DFT (PBEsol) gives CrGe2S3 in Immm, no. 71 (uniaxial [001] strain of -1.2%) a cell volume per atom of 17.6 Å3/atom.
PET-OMat-S (machine-learned potential) predicts that Sb4Bi3I3 in C2/m, no. 12 has a lowest optical phonon frequency at Γ (imaginary shown as negative) of -50.31 cm^-1.
DFT (PBEsol) gives FeCoPd2 in Fm-3m, no. 225 a DOS within ~0.2 eV of EF of 1.570 states/eV per atom, an average Fermi velocity of 2.158 10⁵ m/s, an electron spin polarization in an energy window around EF of -87.14 % and a highest spin moment of any atom of 3.067 Bohr magnetons.
rSCAN gives ordered ZrSe1.5Te0.5 in P-3m1, no. 164 (remark: doubtful: it includes the strain energy of another functional's geometry) a formation energy of -1.41 eV atom⁻¹.
SCAN predicts that NaInF4 in R-3m, no. 166 has a cell volume per atom of 12.5 Å3/atom.
MS2 gives In2Ga5As7 in Cm, no. 8 (Cm-type order, 48% pairs of dissimilar atoms) (remark: doubtful: it includes the strain energy of another functional's geometry) a formation energy of -0.29 eV atom⁻¹.
HSE06 hybrid DFT predicts that a 2D form of ordered PbS0.5Se0.5 (remark: doubtful) has a conduction band minimum below the vacuum level of 2.77 eV.
rev-vdW-DF2 predicts that Ge2Si5C in Pmm2 (+5.4% shear strain between [010] and [001]) has a DOS within ~0.2 eV of EF of 0.043 states/eV per atom.
GFN1-xTB (tight binding) predicts that brookite (titanium dioxide) has a cell volume per atom of 9.6 Å3/atom. In experiments on TiO2 (Pbca), the volume is 10.72 Å³/atom (diffraction).
HSE06 hybrid DFT gives AgScSTe in P1, no. 1 a calculated direct gap Eg,dir of 2.042 eV.
PET-OMat-S (machine-learned potential) predicts that ordered AlAs0.5Sb0.5 in Cm, no. 8 has a cell volume per atom of 21.2 Å3/atom.
MACE-MPA-0 (machine-learned potential) predicts that InAlO3 in Cm has a Hill-averaged shear modulus GH of 39.10 GPa, a modulus of elasticity (Hill average) of 102.3 GPa, a Poisson's ratio (Voigt–Reuss–Hill average) of 0.308, an aggregate compressional wave velocity VP of 5.133 km/s, a polycrystalline transverse sound velocity of 2.705 km/s and an elastic Debye temperature θD of 395.6 K.
HSE06@PBE gives magnesium indium oxide in Imma, no. 74 a calculated E_gap of 2.91 eV.
PBE+D3(BJ) gives MoSeTe in R3m, no. 160 (sheared by +2.25% between the [1-100] and [11-20] axes) an elastic strain energy of 2.101 meV/atom and a shear stress of 1.366 GPa.
HSE06@PBE gives stannite-type silver zinc tin sulfide (-1.5% (110) biaxial strain) a calculated direct gap Eg,dir of 1.181 eV.
PBE+D3 gives BaCaMg4P4 in P2/m a conduction-band effective mass of 0.35 mₑ.
DFT (PBE) predicts that Zr2Ti4NbN7 in R-3m, no. 166 (+1.5% (0001) biaxial strain) has a cell length a of 3.142 angstrom, a c lattice constant of 52.46 angstrom, a mass density of 6.272 g/cm^3, an average nearest-neighbour interatomic distance of 2.193 angstrom, a smallest first-neighbour distance of zirconium of 2.254 angstrom and a longest Zr bond length in the first coordination shell of 2.262 angstrom.
r2SCAN meta-GGA gives LiGaO2 in P3m1 a cell volume per atom of 11.0 Å3/atom. As measured, LiGaO2 (Pna21) has a volume of 10.75 Å³/atom (diffraction).
PET-OMAD-S+D3(BJ) (machine-learned potential) gives CdHgBr2I2 in P-4m2, no. 115 a lowest optical phonon frequency at Γ (imaginary shown as negative) of 14.75 cm^-1.
DFT (PBEsol) predicts that double perovskite Ba2ScNbO6 in Fm-3m, no. 225 has a calculated direct gap Eg,dir of 2.732 eV.
PET-MAD-S 1.6 (machine-learned potential) gives Hf3Mo3C2N4 in P3m1 (remark: without LO-TO splitting) a highest Γ-point phonon frequency of 609 cm^-1.
DFT (PBE) predicts that CdMgZn2Te4 in Pmm2, no. 25 (uniaxial [010] strain of +1.5%) has a cell length a of 4.492 angstrom, a b of 9.109 angstrom, a c lattice constant of 6.364 angstrom, a mass density of 4.960 g/cm^3, an average nearest-neighbour interatomic distance of 2.733 angstrom and a smallest first-neighbour distance of cadmium of 2.847 angstrom.
PET-OMAD-S (machine-learned potential) gives lautite (CuAsS) in Pnma (+2% biaxial strain in the (001) plane) an elastic strain energy of 3.819 meV/atom and a ⟨σ∥⟩ (tension positive) of 1.553 GPa.
rSCAN gives Pb5ZnS4Se2 in C2/m, no. 12 a calculated E_gap of 1.30 eV.
DFT (PBEsol) gives In2GaSbAs2 in P3m1, no. 156 (uniaxial [0001] strain of +0.8%) a DOS within ~0.2 eV of EF of 0.085 states/eV per atom, an elastic strain energy of 0.498 meV/atom and an axial stress under uniaxial loading (tensile positive) of 0.682 GPa.
MACE-MPA-0+D3(BJ) (machine-learned potential) predicts that Mg2GeSiO6 in R3, no. 146 (-2.4% (0001) biaxial strain) has a cell volume per atom of 9.0 Å3/atom.
DFT (PBE) gives Ti5Mo2C3N4 in Cm, no. 8 (-3% (001) biaxial strain) a DOS within ~0.4 eV of EF of 0.381 states/eV per atom.
PET-MAD-S 1.6 (machine-learned potential) gives ordered Sn0.125Si0.875C in P3m1, no. 156 (remark: without LO-TO splitting) a highest Γ-point phonon frequency of 923 cm^-1.
PET-OMAD-S (machine-learned potential) gives Tl2Ga2SeTe3 in Pma2, no. 28 a cell volume per atom of 28.5 Å3/atom.
DFT (PBEsol) predicts that ordered Pd2Si0.5Ge0.5 in P-6m2, no. 187 has a mass density of 10.23 g/cm^3, an average nearest-neighbour interatomic distance of 2.535 angstrom, a cell length a of 4.209 angstrom, a c lattice constant of 5.568 angstrom and a mean first-shell distance ⟨R⟩ for the Pd site of 2.753 angstrom.
WC predicts that MnPtNi6 in Fm-3m, no. 225 has a DOS within ~0.2 eV of EF of 1.147 states/eV per atom, an electron spin polarization in an energy window around EF of -47.80 % and a highest spin moment of any atom of 3.513 Bohr magnetons.
DFT (PBE) predicts that Ba2SnTiO6 in P4/mmm, no. 123 (+1.5% (001) biaxial strain) (remark: without LO-TO splitting) has a highest Γ-point phonon frequency of 662 cm^-1.